DFT results

At the HSEsol level, huntite-type yttrium aluminum borate shows a single-crystal elastic constant C33 of 280 GPa, a single-crystal elastic constant C44 of 76.4 GPa and a single-crystal elastic constant C66 of 102 GPa. As measured, YAl3(BO3)4 (R32) has a C33 of 270.9 GPa (295 K, ultrasonic pulse-echo) and a C44 of 74.9 GPa (295 K, ultrasonic pulse-echo).

According to PBE0, Cu2CdSiS4 (Pmn21) has a cell length a of 7.637 angstrom, a lattice constant b of 6.504 angstrom and a c of 6.265 angstrom. In experiments on it, a = 7.609, b = 6.481, c = 6.249 Å (single crystal, 296 K, single-crystal XRD, on the paper's own axes).

According to BEEF-vdW, SiB6 (Pm-3m) has a cell length a of 4.140 angstrom. Experiment gives it a = 4.13 Å (diffraction).

According to r²SCAN+D4, K6Yb3P5S20 (C2/c) has a spin moment of ytterbium of 0.75 Bohr magnetons.

At the PBEsol level, half-Heusler TiPtSn shows a heat of formation of -0.84 eV/atom.

At the r²SCAN level, LiGaS2 (Pna21) shows a heat of formation of -1.19 eV/atom.

At the revPBE, Reuss's bound, as under hydrostatic pressure level, szomolnokite (FeSO4·H2O) shows a bulk modulus K of 36 GPa. Measurements on FeSO4·H2O (C2/c) find a bulk modulus of 45.2 GPa (high-pressure XRD).

At the PET-MAD (a learned potential that was trained on r²SCAN), at its own relaxed structure and not DFT's level, SbF3 (Ama2) shows a heat of formation of -2.47 eV/atom. In experiments on it, the formation enthalpy is -907 kJ/mol.

According to PBEsol, AlTi4N3 (P6_3/mmc) has a single-crystal elastic constant C33 of 385 GPa, a single-crystal elastic constant C44 of 169 GPa and a single-crystal elastic constant C66 of 162 GPa.

According to r²SCAN+rVV10, pyrite iron(II) disulfide (Pa-3) has a bulk modulus K of 162 GPa. In the lab, it shows a bulk modulus of 147.4 GPa (pyrite, isotropic polycrystalline average).

At the r²SCAN+D4, with HSE06's ε∞ level, orthorhombic gadolinium scandate shows a static k value of 25.3. Measurements on it find a static permittivity of 21 (orthorhombic perovskite, single crystal, 298 K).

According to optB86b-vdW, A15 Nb3Ir has a heat of formation of -0.42 eV/atom.

According to PBEsol, β-selenium tetrachloride has a heat of formation of -0.44 eV/atom. Experimentally, it has a formation enthalpy of -0.4 eV/atom (298 K).

According to MS2, Ca3Fe2Si3O12 garnet has a heat of formation of -2.66 eV/atom. As measured, it has a formation enthalpy of -5771 kJ/mol (andradite, 298.15 K).

According to mBJ, trititanic acid (C2/m) (based on the r²SCAN-rVV10 crystal structure) has a theoretical VBM–CBM gap of 3.82 eV. When Ti3O5(OH)2 (layered trititanate, C2/m) is measured, the band gap is 3.65 eV (nanostructure, UV-vis diffuse reflectance).

At the B3LYP level, defect chalcopyrite zinc indium telluride shows a heat of formation of -0.56 eV/atom.

At the vdW-DF2 level, BaCuTeF (P4/nmm) shows a cell length a of 4.585 angstrom and a c of 9.676 angstrom. Measurements on it find a = 4.43, c = 9.371 Å (cell quoted from ICSD entry 245624).

At the LAK level, pyrochlore yttrium dititanate (Fd-3m) shows a cell length a of 10.174 angstrom. In experiments on it, a = 10.089 Å (powder X-ray diffraction).

At the r²SCAN level, tricobalt tetrasulfide (Fd-3m) shows a spin moment of cobalt of 2.02 Bohr magnetons.

According to r²SCAN+D4, half-Heusler HfCoSb (F-43m) has a heat of formation of -0.70 eV/atom.

At the PBE+U level, Li2MoO3(TeO3) (P21/c) shows a cell length a of 5.421 angstrom, a lattice constant b of 13.369 angstrom, a c of 8.546 angstrom and an interaxial angle β of 124.71 °.

According to HSE06+D3, Gd3Ga5O12 garnet has a volume of 11.6 A^3/atom. Experimentally, it has a volume of 11.87 Å³/atom (diffraction).

According to vdW-DF3-opt2, α-cadmium sulphate has a theoretical VBM–CBM gap of 3.17 eV.

According to PBE, lead hexaferrite (PbFe12O19) has a total magnetic moment per atom of 0.62 Bohr magnetons per atom. In experiments on PbFe12O19 (P63/mmc), the saturation moment per atom is 0.613 μB (hexaferrite).

According to r²SCAN, hexagonal close-packed titanium has a single-crystal elastic constant C33 of 198 GPa, a single-crystal elastic constant C44 of 52.2 GPa and a single-crystal elastic constant C66 of 51.4 GPa. As measured, Ti (P63/mmc) has a C33 of 181 GPa (hcp), a C44 of 46.7 GPa (single crystal, 300 K) and a C66 of 35.2 GPa (hexagonal, single crystal, 298 K).

At the PBE0 level, rhombohedral TiF3 (R-3c) shows a volume of 15.3 A^3/atom. When it is measured, the volume is 14.53 Å³/atom (diffraction).

At the OFR2 level, WAl4 (Cm) shows a heat of formation of -0.14 eV/atom.

At the SCAN level, geikielite (MgTiO3) (R-3) shows a theoretical smallest valence-to-conduction band separation at the same k-point of 4.09 eV. When MgTiO3 (R-3) is measured, the band gap is 3.7 eV (geikielite).

According to LDA, monoclinic CaSi2O5 has a bulk modulus K of 182 GPa. Experimentally, it has a bulk modulus of 178.2 GPa (single crystal, single-crystal X-ray diffraction to 5.9 GPa).

At the PBE level, YbAgGe (P-62m) shows a spin moment of ytterbium of 0.00 Bohr magnetons. Experiment gives it an ordered moment of 1.62 μB (for Yb, neutron diffraction).

At the rVV10 level, alpha-Sn (Fd-3m) shows a G (polycrystalline average) of 18.2 GPa, a polycrystalline elastic modulus E of 46.7 GPa, an isotropic transverse contraction ratio of 0.280, a single-crystal elastic constant C11 of 52.2 GPa, a single-crystal elastic constant C12 of 26.9 GPa and a single-crystal elastic constant C13 of 26.9 GPa. In the lab, it shows a C11 of 69 GPa (cubic, single crystal) and a C12 of 29 GPa (diamond). In the lab, Sn (beta (white tin), I41/amd) shows a Poisson's ratio of 0.33. In the lab, Sn (body-centred tetragonal, I41/amd) shows a shear modulus of 19 GPa and a Young's modulus of 55 GPa.

At the PBEsol level, BiCuOSe (P4/nmm) shows a volume of 16.9 A^3/atom.